Calculations on Ga₂AlBP₄ in P3m1 with DFT-HSE06 yield a calculated band gap E_g of 1.4 eV.
Calculations on VMo₃Cu₄Al₄ in I4mm with MACE-MPA-0 (machine-learned potential) (remark: without LO-TO splitting) yield a highest optical phonon frequency at Γ of 292 cm⁻¹.
Calculations on InMnO₃ in P6₃/mmc (pressure: 3 GPa) with r2SCAN+SOC yield a net magnetic moment μ of 0.8 μB/atom.
With optB86b-vdW, we obtain for InGa₃NP₂As in Pmm2 ((001) in-plane biaxial strain of -3%) a calculated band gap E_g of 0.0 eV.
With OFR2, we obtain for MgLu₃N in Pm3̄m a density of states N(E) averaged over approximately E_F ± 0.2 eV of 1.044 states/eV per atom.
Calculations on Ta₂NbSi in Ama2 ((010) in-plane biaxial strain of +0.5%) with DFT-r2SCAN yield a calculated band gap E_g of 0.0 eV.
Calculations on Ta₃Mo₄ in R3̄m with PET-OMAD-S (machine-learned potential) yield a VRH shear modulus G of 81.79 GPa, a VRH Young's modulus of 219.1 GPa, a C11 of 330.1 GPa, a C12 of 170.1 GPa, a C13 of 185.0 GPa and a C33 of 306.4 GPa.
With rSCAN, we obtain for TiBiSe₂ in P6̄m2 a volume of 25 Å³ per atom.
Calculations on 27R-SiC in R3m (-2% uniaxial strain along [0001]) with Tersoff (force field) yield a ΔE vs. the undeformed cell of 7.010 meV atom⁻¹ and a uniaxial stress (tension positive) of -10.90 GPa.
As measured, WSe2 (P63/mmc) has a volume of 20.15 Å³/atom (diffraction). Calculations on 2H-WSe2 in P63/mmc with rev-vdW-DF2 yield a volume of 21 Å³ per atom.
Calculations on In₂CoNiSb₂ in R3m ((101̄0) in-plane biaxial strain of +0.5%) with r2SCAN+rVV10 yield a density of states N(E) averaged over approximately E_F ± 0.2 eV of 0.293 states/eV per atom, a ΔE vs. the undeformed cell of 0.504 meV atom⁻¹ and an average in-plane stress (σ_xx + σ_yy)/2 (tensile > 0) of 0.818 GPa.
Calculations on Cu₃SbTe₄ in I4̄2m with HISS yield a density of states N(E) averaged over approximately E_F ± 0.2 eV of 0.062 states/eV per atom.